Calculated properties

Task: estimate the PBE0@PBE result for the (001) surface of scheelite LaNbO4 (thickness t = 11.5 Å).
Answer: computed band gap 6.66 eV
Experimentally, bulk LaNbO4 (monoclinic fergusonite, C2/c) has a band gap of 4.35 eV (powder, UV-vis diffuse reflectance).

Task: estimate the HSEsol result for the (101) surface of tetragonal ordered Sr0.5Ba0.5H2 in No. 123 (thickness t = 14.1 Å).
Answer: computed band gap 1.93 eV

Task: estimate the DFT (PBEsol) result for the (110) surface of 3C-SiC in F-43m (10.8 Å film, hydrogen-capped).
Answer: computed band gap 1.68 eV
Measurements on bulk SiC (β, sphalerite, F-43m) find a band gap of 2.3 eV (298 K).

Q: What does DFT (PBEsol) give for the (010) surface of HfNb2TiC4 in C2/m (4.7 Å film)?
A: The computed band gap is 0.00 eV.

Task: estimate the DFT (PBEsol) result for the (010) surface of monoclinic Li2HfO3 in No. 15 (thickness t = 8.9 Å).
Answer: computed band gap 3.23 eV

Q: What does hybrid DFT (HSE06) give for a two-dimensional structure of Sn2ScBiSb2Te8?
A: The computed band gap is 1.02 eV.

Q: What does DFT (PBEsol) give for B3P2N in Cmc21?
A: The computed band gap is 1.60 eV.

Q: What does vdW-DF2 give for the (110) surface of BC8 Sn (11.2 Å slab, dangling bonds saturated with H)?
A: The computed band gap is 0.00 eV.
Experiment gives bulk Sn (α, Fd-3m) a band gap of 0.0 eV (300 K).

Q: What does HSE06@PBE give for tetragonal ordered Ga0.2Al0.8As in No. 82?
A: The computed band gap is 2.09 eV.

Task: estimate the rev-vdW-DF2 result for the (11-20) surface of trigonal GaAl2PAs2 in No. 156 (thickness t = 4.0 Å).
Answer: computed band gap 1.90 eV

Task: estimate the DFT (LDA) result for a thin (110)-oriented layer of WGeSi (roughly 9 angstroms thick).
Answer: computed band gap 0.00 eV

Q: What does hybrid DFT (HSE06) give for the (10-10) surface of wurtzite InN in No. 186 (thickness t = 15.5 Å)?
A: The computed band gap is 0.78 eV.
Measurements on bulk InN (P63mc) find a band gap of 0.7 eV (approximate).

Task: estimate the PBE+D3 result for the (11-20) surface of Al3PAs2 in P3m1 (4.0 Å film).
Answer: computed band gap 2.00 eV

Q: What does HSE06@PBE give for the (11-20) surface of TlYS2 in R-3m (5.9 Å film)?
A: The computed band gap is 1.87 eV.

Task: estimate the PBE+D3(BJ) result for a two-dimensional structure of orthorhombic SrHfTe6 in No. 38 (1L).
Answer: computed band gap 0.00 eV

Task: estimate the HSE06@PBE result for the (0001) surface of phenacite-type Ge3N4 (thickness t = 6.2 Å).
Answer: computed band gap 2.11 eV

Q: What does HSE06@PBE give for monoclinic ordered Si2.5Ge0.5N4 in No. 6?
A: The computed band gap is 5.42 eV.

Task: estimate the r2SCAN+rVV10 result for the (001) surface of monoclinic ordered PtGe0.5Si0.5 in No. 14 (thickness t = 7.3 Å).
Answer: computed band gap 0.00 eV

Task: estimate the hybrid DFT (HSE06) result for the (11-20) surface of rhombohedral B2NP in No. 160 (thickness t = 7.3 Å).
Answer: computed band gap 1.08 eV

Q: What does HSE06@PBE give for the (001) surface of rutile HfO2 (thickness t = 8.1 Å)?
A: The computed band gap is 4.75 eV.
When bulk HfO2 (phase not stated) is measured, the band gap is 5.8 eV.

Q: What does AM05 give for the (110) surface of orthorhombic MnCoPdNi in No. 25 (thickness t = 8.6 Å)?
A: The computed band gap is 0.00 eV.

Task: estimate the DFT (r2SCAN) result for a thin (110)-oriented layer of SiO2 (roughly 12 angstroms thick).
Answer: computed band gap 4.66 eV

Q: What does hybrid DFT (HSE06) give for a two-dimensional structure of Mo2WSeS5?
A: The computed band gap is 2.20 eV.

Q: What does HSE06@PBE give for orthorhombic ordered Cs0.5Rb0.5BC7 in No. 44 (remark: doubtful)?
A: The computed band gap is 0.68 eV.

Task: estimate the B3LYP result for rhombohedral ordered Ga1.5Al0.5O3 in No. 146.
Answer: computed band gap 5.52 eV
In experiments on Ga1.5Al0.5O3 (alloy, monoclinic beta, C2/m), the band gap is 5.15 eV (film, XPS energy loss onset).

Q: What does HSE06@PBE give for the (001) surface of tetragonal SnF2 in No. 92 (thickness t = 10.6 Å)?
A: The computed band gap is 4.37 eV.

Q: What does PBE0@PBE give for monoclinic ordered HfSn0.5Ge0.5SiN4 in No. 6?
A: The computed band gap is 3.46 eV.

Q: What does PW91 give for orthorhombic GeSeS in No. 24?
A: The computed band gap is 1.66 eV.

Q: What does HSE06@PBE give for Cd2ZnTe3 in P3m1?
A: The computed band gap is 1.33 eV.

Q: What does DFT (PBEsol) give for orthorhombic PdNi2 in No. 71?
A: The computed band gap is 0.00 eV.

Task: estimate the DFT (PBEsol) result for the (100) surface of tetragonal NaMnSb in No. 129 (thickness t = 6.5 Å) (remark: not the ground state).
Answer: computed band gap 0.00 eV

Q: What does DFT (PBEsol) give for rhombohedral ScInO3 in No. 148?
A: The computed band gap is 3.41 eV.